Simulation summary

At the r2SCAN+rVV10 level, PbCu2Cl6 [P21] shows a highest magnetic moment on any atom of 0.58 μB, a μ_0M_s of 0.00 T and an energy advantage of parallel spin alignment over the best alternative arrangement of -2 meV per magnetic atom.
According to r2SCAN+rVV10, low-temperature red lead has a modulus of elasticity in shear of 14 GPa and a modulus of elasticity of 37 GPa.
At the r²SCAN level, Hg2CuTi-type Mn2CoSb shows an atomic volume of 14.4 Å3/atom.
At the DFT (r2SCAN) level, ZnMn4O5 [I-4] (start: r²SCAN) shows a starting DFT (r2SCAN) gap for G0W0 of 0.45 eV.
According to GGA-PBE, UPd2Ge2 [I4/mmm] has a formation energy per atom of -0.45 eV/atom.
At the r²SCAN level, Cs2KSrF6 [Fm-3m] shows a formation energy per atom of -2.93 eV/atom.
At the HSE level, sodium oxalate [P-1] shows a formation energy per atom of -1.57 eV/atom. When Na2C2O4 (P21/c) is measured, the formation enthalpy is -1318 kJ/mol (298 K).
At the r²SCAN level, LaMnN2 [Pmmn] shows an atomic volume of 13.4 Å3/atom.
At the r2SCAN+rVV10 level, Cs2NiAs2 [Cmcm] shows an atomic volume of 31.2 Å3/atom.
At the GGA-PBE level, Sc3Zr(BO3)4 [R32] shows a magnetic moment per atom of 0.05 μ_B/atom.
According to r²SCAN, PbVO3 [P4/nmm] has an atomic volume of 15.4 Å3/atom. In experiments on PbVO3 (P4mm), the volume is 13.45 Å³/atom (90 K, diffraction).
According to GGA-PBEsol, Be3P2 [Ia-3] (compare: elements) has a GGA-PBEsol atomic volume of 13.00 Å3/atom and a formation energy calculated with the PBEsol functional of -0.244 eV/atom.
According to r²SCAN, CoMnO(PO4) [C2/c] has a ρ of 4.25 g/cc, a decomposition energy ΔEd (compound minus competing phases) of 2 meV per atom and a cohesive energy of 5.24 eV/atom.
According to r2SCAN+U, FeNbI6 [Cm] has an atomic volume of 38.8 Å3/atom.
At the r2SCAN+U level, Ba2BiFeO6 [R-3m] shows a ρ of 7.41 g/cc, a decomposition energy ΔEd (compound minus competing phases) of 24 meV per atom and an electronic density of states at the Fermi level N(EF) of 0.03 per eV per atom.
According to r²SCAN, ThRhIn [Pnma] has a compression modulus of 108 GPa.